| Crystal | Symmetry | Case | Method | Cell volume per atom [A^3/atom] | measured |
|---|---|---|---|---|---|
| 2H-SiC | - | - | RPBE | 11 | volume = 10.34 Å³/atom (diffraction) |
| alpha-CsCl | Pm-3m, #221 | - | PET-OMAD-S (machine-learned potential) | 34 | volume = 35.04 Å³/atom (diffraction) |
| wurtzite CdS | - | pressurized to 4 GPa | PET-OMat-S (machine-learned potential) | 25 | CdS (P63mc) at ambient pressure: volume = 25.12 Å³/atom (diffraction) |
| tetragonal GaBP2 | P-4m2, #115 | - | PET-OMAD-S (machine-learned potential) | 15 | - |
| cubic Sr4Te3O | Pm-3m, #221 | - | DFT (PBEsol) | 33 | - |
| hexagonal WC | P-6m2 | - | DFT (PBEsol) | 10 | volume = 10.38 Å³/atom (300 K, diffraction) |
| trigonal ordered Sn0.25Si0.75 | P3m1, #156 | - | revTPSS | 23 | - |
| Ag | - | - | PET-OMAD-S (machine-learned potential) | 17 | volume = 17.06 Å³/atom (diffraction) |
| cubic BAs | F-43m | at 2.5 GPa | PET-OMat-S (machine-learned potential) | 14 | BAs (F-43m) at ambient pressure: volume = 13.63 Å³/atom (diffraction) |
| tetragonal TiTaRe2 | P4mm, #99 | - | DFT (PBEsol) | 15 | - |
| TaCoNiAl | P4mm | - | DFT (PBEsol) | 13 | - |
| tetragonal NbMoRhAl | P4mm, #99 | - | DFT (r2SCAN) | 15 | - |